At the r2SCAN level, Ir<sub>5</sub>Mn<sub>3</sub> (Cmmm) shows a formation energy per atom of -0.3 eV per atom.

At the r2SCAN level, Al<sub>3</sub>Au<sub>2</sub>Pd<sub>3</sub>Ni (I4mm) shows a net magnetization of 0.0 μB/atom.

According to r2SCAN+U+rVV10, SnCu<sub>3</sub>K<sub>2</sub>O<sub>6</sub> (P-3m1) has a largest local moment of 0.62 Bohr magnetons, a saturation magnetisation μ_0M_s of 0.00 T and an energy change from FM to the most stable non-FM ordering of -3 meV per magnetic atom.

At the BEEF-vdW level, PtFe<sub>3</sub> (Pm-3n) shows a net magnetization of 2.2 μB/atom. Experiment gives Fe0.75Pt0.25 (Pm-3m) a saturation moment per atom of 2.15 μB.

At the the RPA on formation and cohesion (on r2SCAN's orbitals) level, Nb<sub>4</sub>AlN<sub>5</sub> (P6<sub>3</sub>/mmc) shows a formation energy E<sub>f</sub> at the RPA level of -1.28 eV per atom and an atomisation energy per atom within the random phase approximation (RPA) of 6.77 eV per atom.

According to r2SCAN+rVV10, V<sub>7</sub>Te<sub>10</sub> (C2/m) has a net magnetization of 0.4 μB/atom.

At the r2SCAN+U level, MoCu<sub>2</sub>O<sub>4</sub> (R-3) shows a volume per atom of 14 Å3/atom.

At the the study of a defect in HSE06 (with r2SCAN+rVV10's lattice and size correction) level, a missing S atom (V<sub>S</sub>) in GeSeS (P2<sub>1</sub>/c) shows a defect acceptor ionization energy E<sub>A</sub> − E<sub>V</sub> calculated with HSE06 of 2.34 eV and a HSE06 energy separation between the deepest sulfur vacancy level and the nearer band edge of 0.48 eV.

According to r2SCAN, TiInB (Cm) has a net magnetization of 0.0 μB/atom.

According to r2SCAN, Ba2La5Cu10Au2 (R-3m) has a mass per unit volume of 7.17 g/cm³, a cohesive energy (E<sub>coh</sub>) of 3.95 eV per atom and a total density of states (TDOS) at E<sub>F</sub> of 0.696 per eV per atom.

According to r2SCAN+rVV10, ZrCaRb<sub>2</sub>O<sub>4</sub> (Pbcm) has a formation energy per atom of -2.9 eV per atom.

At the r2SCAN level, Al<sub>4</sub>CaO<sub>7</sub> (Cmcm) shows an incompressibility of 198 GPa. Experimentally, Al4CaO7 (C2/c) has a bulk modulus of 123 GPa (single crystal, high-pressure synchrotron single-crystal X-ray diffraction).